| Crystal | Symmetry | System | Functional | Remark | Result | observed |
|---|---|---|---|---|---|---|
| thallium tantalum selenide (110) | I-43m, #217 | - | r2SCAN+rVV10 | may be polar | surface energy 0.61 J/m² | - |
| OS2Sm2 | P21/c, #14 | - | r2SCAN meta-GGA | - | volume 20.6 Å³ per atom | - |
| scandium tellurate | P321, #150 | - | evGW0 from r2SCAN | - | least direct gap by evGW0 6.27 eV | - |
| PdPtSe2 (100) | P42/m, #84 | - | r2SCAN+rVV10 | - | surface energy 1.04 J/m² | - |
| N5Zr4 (0001) | R-3m, #166 | - | r2SCAN meta-GGA | - | work function 5.26 eV | - |
| Ca6Mg23 | Fm-3m, #225 | - | DFT (PBEsol) | - | bulk modulus 32 GPa | - |
| Zr5Hg4C2N2 | P3m1 | - | r2SCAN meta-GGA | - | net moment 0.00 μB per atom | - |
| SnTe | P213 | - | r2SCAN+rVV10 | - | theoretical band gap 1.03 eV | SnTe (rock salt, Fm-3m): band gap 0.18 eV |
| C9Ga2W10 | P-6m2, #187 | - | r2SCAN meta-GGA | - | energy of formation -0.13 eV per atom | - |
| α-boron suboxide | - | - | r2SCAN meta-GGA | - | bulk modulus 237 GPa | bulk modulus 180 GPa |
| MgSn2S3 | Pnma | In on Sn's site | the study of a defect (r2SCAN+rVV10, against HSE06's band edges, with one trapped carrier's self-interaction removed) | - | dopant's formation energy in mid-gap 0.35 eV | - |
| B2Pd3 (111) | Ia-3, #206 | - | r2SCAN meta-GGA | - | surface energy 1.08 J/m² | - |
| N3NaZr2 | P-3m1, #164 | - | r2SCAN meta-GGA | - | volume 12.9 Å³ per atom | - |
| Se3SnSr2 | C2/m, #12 | - | r2SCAN+rVV10 | - | volume 29.5 Å³ per atom | - |
| Br6Cl6HfMo6S14 | R-3m, #166 | - | r2SCAN+D4 | - | net moment 0.00 μB per atom | - |
| GeHfMn | Pnma, #62 | O in an interstitial position (O_i) | r2SCAN meta-GGA | - | binding energy of one added O atom 2.70 eV; volume that one added O atom takes up 10.6 Å³; change of the cell's net moment with one O atom added 0.13 μB | - |
| Al4CuFe3 | P1, #1 | - | r2SCAN meta-GGA | the magnetic order is undecided | net moment 0.00 μB per atom | - |
| Ni3Pt | P63/mmc | - | r2SCAN meta-GGA | - | volume 11.9 Å³ per atom | - |
| BaGa5Y4 | Cmcm, #63 | - | r2SCAN+rVV10 | - | volume 25.9 Å³ per atom | - |
| Cs5Na24 | I-43m, #217 | - | r2SCAN meta-GGA | - | volume 48.1 Å³ per atom | - |
| NaGa(PO4)F | C2/c | element: Na | r2SCAN meta-GGA | - | binding energy of the loosest Na atom 5.50 eV; voltage for the loosest Na atom 5.50 V; volume that the loosest Na atom takes up -0.7 Å³; change of the cell's net moment with one Na atom removed 1 μB; voltage at which the first Na leaves 5.50 V | - |
| CsF8Ga4H3O4 | P1, #1 | - | HSE06 hybrid DFT | - | theoretical least direct gap 5.51 eV; theoretical band gap with spin-orbit coupling 5.51 eV | - |
| ZnGa11N12 | P31m | (11-20) surface | r2SCAN meta-GGA | - | surface energy 1.80 J/m² | - |
| N2Pb2Zr3 | P-3m1, #164 | - | r2SCAN meta-GGA | - | density 8.85 g/cm³; cohesive energy 5.73 eV/atom; states at Fermi level 0.738 per eV per atom | - |